TaHf2Se4Te2 (space group C2/m) by LDA -> calculated band gap 0.00 eV
Mn2GeI6 (space group P-31m) by LDA -> calculated band gap 0.92 eV
Sn2LiNaCl6 (space group R3) by r²SCAN -> calculated band gap 3.98 eV
SnMoSe4 (space group Cm) by SCAN+rVV10 -> calculated band gap 0.00 eV
B-Ta2O5, (100) plane strained biaxially by +1% by PBEsol -> calculated band gap 3.12 eV [measured: unstrained Ta2O5 (phase not stated): band gap 4.0 eV (approximate)]
TiCuPtAl (space group F-43m) by SOGGA11 -> calculated band gap 0.00 eV
Ni3Pt2B2 (space group C2/m), pressurized to 1.5 GPa by r²SCAN -> calculated band gap 0.00 eV
Cu4P2BrCl (space group I-4) by PBEsol -> calculated band gap 0.00 eV
AgSc5S8 (space group F-43m), +1% biaxial strain parallel to (111), zero out-of-plane strain by HSE06 -> calculated band gap 2.47 eV
HfZnO3 (space group R-3), pressurized to 6 GPa by WC -> calculated band gap 4.24 eV
C8H12Cl4N4O2V2 (space group P-1), pressurized to 1 GPa by HSE06+D3 -> calculated band gap 4.09 eV
Cr2Cu2Sr2TeS5 (space group Pm), keeping the Ba2Cu2Cr2TeS5 lattice by mBJ -> calculated band gap 0.70 eV
Cu2Se3 (space group Cmcm), (010) plane strained biaxially by +2.4% by mBEEF -> calculated band gap 0.00 eV
BaCaTi2O6 (space group Pmm2), +1.2% biaxial strain in the (100) plane by PBEsol -> calculated band gap 2.27 eV
Sn3Ge12Pb (space group P3m1), +1% uniaxial strain along [11-20], other dimensions held by PBEsol -> calculated band gap 0.00 eV
AlB2-type TiB2 (space group P6/mmm), +3.6% uniaxial strain along [11-20] by BLYP -> calculated band gap 0.00 eV [measured: unstrained TiB2 (P6/mmm): band gap 0 eV (a metal, no gap)]
Cr3Te4 (space group R-3) by HISS -> calculated band gap 0.00 eV
Sn4GaMg3 (space group Pmmm), (001) plane strained biaxially by +1% by rMS-RPBEl -> calculated band gap 0.00 eV
Sc2FeGa4Sn2 (space group I4/mmm) by r²SCAN -> calculated band gap 0.00 eV
HgCsN3O6 (space group R3) by rSCAN -> calculated band gap 1.32 eV
YCa2Se3 (space group P-3m1) by HISS -> calculated band gap 0.00 eV
FeTe (space group Fm-3m), keeping the GaTe lattice by AM05 -> calculated band gap 0.00 eV
Pt (space group R-3m) by HSE03+SOC -> calculated band gap 0.00 eV [measured: Pt (Fm-3m): band gap 0 eV (a metal, no gap)]
NiY2O4 (space group I4/mmm) by r2SCAN+rVV10 -> calculated band gap 1.14 eV
WTaGe2Si2 (space group C2/m), pressurized to 2.5 GPa by HSE06 -> calculated band gap 0.00 eV
ZrPtSSe3 (space group Cm) by r2SCAN+D3(BJ) -> calculated band gap 0.64 eV
wurtzite InSb by HSE06 -> calculated band gap 0.30 eV [measured: InSb (zinc blende, F-43m): band gap 0.17 eV (300 K, FTIR transmittance)]
SnCdZn5O8 (space group Immm) by WC -> calculated band gap 0.36 eV
PbCdSn2Se4 (space group Cmme) by HSE06 -> calculated band gap 0.00 eV
SnTaTi2 (space group P4_2/mmc), (001) plane strained biaxially by +1% by HSE06 -> calculated band gap 0.00 eV
CClN (space group I4mm), pressurized to 1.5 GPa by HSE06+D3 -> calculated band gap 6.63 eV
Zn2Au2Ca3Sb4 (space group P-3m1), (0001) plane strained biaxially by +2.4% by PBEsol -> calculated band gap 0.00 eV